First-principles data

crystal  space group  case  method  volume [Å³/atom]  expt.
rhombohedral V₂Nb₂MoC₅  R3̄m  -  GGA-PBE  10  -
rhombohedral In₅Ga₂P₄As₃  R3m  -  GGA-PBE  26  -
simple cubic bismuth  -  P = 2 GPa  r²SCAN+rVV10  33  Bi (R-3m) at ambient pressure: volume = 35.38 Å³/atom (diffraction)
rhombohedral Rb₃Lu₂P₃  R3̄m  -  revPBE  42  -
Zn4SSeTe2  R3m  -  GGA-PBE  26  -
orthorhombic germanium selenide  -  -  DFT-LDA  22  volume = 22.91 Å³/atom (diffraction)
orthorhombic Se (selenium)  Pmma  (100) biaxial strain, ε = +2.4%  DFT-LDA  22  unstrained Se (P21/c): volume = 30.13 Å³/atom (diffraction)
CdHgZn2Se4  P3m1  -  PET-OMAD-S (machine-learned potential)  25  -
orthorhombic CaPbZr₂O₆  Pmm2  -  GGA-PBEsol  14  -
tetragonal LiLaBi₂  P4/nmm  uniaxially strained by +1.5% along [110]  GGA-PBEsol  27  -
monoclinic FePtPdNi  P2/m  uniaxially strained by +3% along [100]  GGA-PBEsol  13  -
cubic AlN (aluminum nitride)  F4̄3m  (111) biaxial strain, ε = -1%  PW91  10  unstrained AlN (P63mc): volume = 10.43 Å³/atom (diffraction)